Computed values

| crystal | space group | system | method | result | expt. |
|---|---|---|---|---|---|
| silver indium telluride | No. 160 | - | HSE03 | computed band gap 0.00 eV | AgInTe2 (I-42d): band gap 1.04 eV |
| Re₄S₄Te₃Se | No. 160 | (0001) in-plane biaxial strain of +1% | rMS-RPBEl | strain energy per atom 2.080 meV/atom; average in-plane stress (σxx + σyy)/2 (tensile > 0) 1.611 GPa | - |